In the lab, MnPtGa (P63/mmc) shows a volume of 15.08 Å³/atom (diffraction). According to r2SCAN, hexagonal MnPtGa (P63/mmc, No. 194) has an average volume per atom of 15 Å³/atom. At the r²SCAN+rVV10 level, Ag1 Cd1 Cu1 Si1 Te4 (I-4, No. 82) shows an average volume per atom of 29 Å³/atom. According to r2SCAN, CaP2 (I4122) has an average volume per atom of 28 Å³/atom. According to r2SCAN, Sb1 Sc2 Te1 (P-6m2, No. 187) has an average volume per atom of 26 Å³/atom. At the r²SCAN+D4 level, Sb1 Te1 (P-3m1, No. 164) shows an average volume per atom of 33 Å³/atom. At the r²SCAN+rVV10 level, As1 In4 P3 (I-42m, No. 121) shows an average volume per atom of 26 Å³/atom. According to r2SCAN, Lu5 O12 Re2 (C2/m, No. 12) has an average volume per atom of 12 Å³/atom. According to r²SCAN+rVV10, Ca1 Ga3 La1 S7 (Cmm2, No. 35) has an average volume per atom of 24 Å³/atom.